DFT results

Within DFT-LDA, Bi1 O3 Rb1 (Pm-3m) is found to have a compression modulus of 95 GPa.
InGa3SbP3 (R3m) was studied in MACE-MPA-0 (machine-learned potential), where its compression modulus equals 66 GPa.
Within DFT (PBEsol), CsKPdF6 (F-43m) is found to have a compression modulus of 17 GPa.
Hf1 Si4 Ti1 (Amm2) was studied in PET-OMat-S (machine-learned potential), where its compression modulus equals 128 GPa.
Within DFT (PBEsol), N2 Sc1 Y1 (C2/m) is found to have a compression modulus of 184 GPa.
Within DFT (PBEsol), Cd1 Mg1 O4 Zn2 (Amm2) is found to have a compression modulus of 113 GPa.
Within DFT (PBE), Al2 Ga1 Li3 O6 (C2/m) is found to have a compression modulus of 135 GPa.
Ge1 Hf1 O8 Si1 Sn1 (Pm) was studied in DFT (PBEsol), where its compression modulus equals 231 GPa.
Al2 Nb1 O8 Ta1 (Cm) was studied in DFT (PBEsol), where its compression modulus equals 189 GPa.
rock-salt NaBr (Fm-3m) was studied in PET-OMat-S (machine-learned potential), where its compression modulus equals 21 GPa. In experiments on it, the bulk modulus is 20.3 GPa (isothermal, static compression).
Within GFN1-xTB (tight binding), SnSi5Ge6 (P-4m2) is found to have a compression modulus of 74 GPa.
HfSnO4 (C2/m) was studied in DFT (PBE), where its compression modulus equals 160 GPa.
Within PET-OMat-S+D3(BJ) (machine-learned potential), Cl1 Cs1 I2 Sr1 (Pm) is found to have a compression modulus of 15 GPa.
Se8 Sn3 Zr1 (P-3m1) was studied in PET-OMat-S+D3(BJ) (machine-learned potential), where its compression modulus equals 36 GPa.
Within MACE-MPA-0 (machine-learned potential), Ag1 Ga1 O2 (I-42d) is found to have a compression modulus of 91 GPa. As measured, Ag1 Ga1 O2 (delafossite, R-3m) has a bulk modulus of 172 GPa (powder, high-pressure X-ray diffraction).
Within SevenNet-l3i5 (machine-learned potential), CdHg2ZnS4 (Amm2) is found to have a compression modulus of 53 GPa.
Within PET-OMat-S (machine-learned potential), AgAlSeTe (Cc) is found to have a compression modulus of 46 GPa.
Within DFT (PBE), Cd1 Mg3 O4 (Pm-3m) is found to have a compression modulus of 143 GPa.
Sc (Fm-3m) was studied in DFT (PBEsol), where its compression modulus equals 54 GPa. Experimentally, Sc (α, close-packed hexagonal, P63/mmc) has a bulk modulus of 56.6 GPa (300 K).
Al1 As2 Ga6 In1 Sb6 (Imm2) was studied in PET-MAD-S 1.6 (machine-learned potential), where its compression modulus equals 50 GPa.
Within MEAM (force field), Cu5 Pt1 (C2/m) is found to have a compression modulus of 155 GPa.
Within DFT (PBEsol), Ti2TaMo3 (Cmmm) is found to have a compression modulus of 204 GPa.
Fe2 Ni1 Pt5 (I4/mmm) was studied in EAM (force field), where its compression modulus equals 242 GPa.
Al2 In1 N3 (Cmc2_1) was studied in r2SCAN meta-GGA, where its compression modulus equals 186 GPa.
Within MACE-MPA-0 (machine-learned potential), Al1 C1 Cr1 Ti1 (P-3m1) is found to have a compression modulus of 184 GPa.
C12 Ge1 Pb2 Si9 (P3m1) was studied in PET-MAD-S 1.6 (machine-learned potential), where its compression modulus equals 195 GPa.
Within GFN1-xTB (tight binding), As1 B6 N3 P2 (P31m) is found to have a compression modulus of 211 GPa.
Within PET-MAD-S 1.6 (machine-learned potential), Nb1 P2 Ta1 (Imm2) is found to have a compression modulus of 170 GPa.
Within MACE-MPA-0 (machine-learned potential), Li2 Na2 Nb3 O12 Ta1 (R3) is found to have a compression modulus of 89 GPa.
zinc-blende SiGe (F-43m) was studied in SevenNet-l3i5 (machine-learned potential), where its compression modulus equals 79 GPa.
Al2 N5 Sc3 (C2/m) was studied in PET-MAD-S 1.6 (machine-learned potential), where its compression modulus equals 212 GPa.
Fe2 O6 Sc1 Ti1 (R3) was studied in MACE-MPA-0 (machine-learned potential) (remark: not the ground state), where its compression modulus equals 159 GPa.